Q: What does r2SCAN give for C1b MgAgAs?
A: The mean atomic volume is 20.1 Å³ per atom.
In the lab, MgAgAs (F-43m) shows a volume of 20.25 Å³/atom (diffraction).

Q: What does HSE06 give for NaLuS2 (space group R-3m, #166)?
A: The calculated bandgap is 3.23 eV.

Q: What does r²SCAN+rVV10 give for AgHgPd2Te2 (space group P4mm)?
A: The magnetic moment is 0.00 μ_B/atom.

Q: What does PBE give for LiBiO2 (space group Ibam)?
A: The calculated direct gap E_g^dir is 2.17 eV.